First-principles data

Within r²SCAN0, columbite magnesium niobate is found to have a lattice constant a of 14.141 Å, a lattice constant b of 5.668 Å and a lattice constant c of 4.998 Å. Measurements on MgNb2O6 (Pbcn) find a = 14.188, b = 5.7, c = 5.033 Å (diffraction, on the paper's own axes).